DFT results

Q: What does r²SCAN give for FeAl5 intermetallic (space group #140)?
A: The atomic volume is 15.7 A^3/atom.

Task: estimate the HSE result for BaAu2SnSe4 (barium gold tin selenide) (space group #23).
Answer: atomic volume 30.2 A^3/atom

Task: estimate the r²SCAN result for HoNiGa2 intermetallic (space group #63).
Answer: atomic volume 16.8 A^3/atom

Q: What does r2SCAN+rVV10 give for LiN3 (lithium nitride) (space group #12)?
A: The atomic volume is 10.4 A^3/atom.

Task: estimate the HSE06+D3 result for CdAlAsSe (space group #29).
Answer: atomic volume 24.5 A^3/atom

Task: estimate the r²SCAN result for Ti2MoIn intermetallic (space group #225).
Answer: atomic volume 17.1 A^3/atom

Task: estimate the r2SCAN+rVV10 result for HgGaSbTe (space group R3m).
Answer: atomic volume 31.4 A^3/atom

Q: What does r2SCAN+rVV10 give for C2N2 (space group #61)?
A: The atomic volume is 15.9 A^3/atom.

Task: estimate the r²SCAN result for Zr3Cu3O (space group Fd-3m).
Answer: atomic volume 14.8 A^3/atom

Q: What does r2SCAN+U give for BaCaV2O7 (space group P21/c)?
A: The atomic volume is 16.2 A^3/atom.

Q: What does r²SCAN give for ScHf5N3 (space group C2/m)?
A: The atomic volume is 15.4 A^3/atom.

Task: estimate the r²SCAN result for CuSbTe (space group #62).
Answer: atomic volume 28.4 A^3/atom

Q: What does r²SCAN give for SrAu10Zn2 intermetallic (space group #69)?
A: The atomic volume is 18.8 A^3/atom.

Q: What does r²SCAN give for WPt (space group Fd-3m)?
A: The atomic volume is 15.4 A^3/atom.

Task: estimate the r²SCAN result for YS2 (space group C2/m).
Answer: atomic volume 23.0 A^3/atom

Q: What does HSE give for CaFe2O4-type SrY2O4?
A: The atomic volume is 14.6 A^3/atom.
As measured, SrY2O4 (Pnma) has a volume of 14.58 Å³/atom (diffraction).